DFT results

1. Rh2Si in Pnma: rVV10 volume per atom 13.8 A^3/atom
2. cubic Y$_{2}$O$_{3}$ in Ia$\bar{3}$: vdW-DF-cx volume per atom 14.8 A^3/atom; vs experiment: volume = 14.87 Å³/atom (diffraction)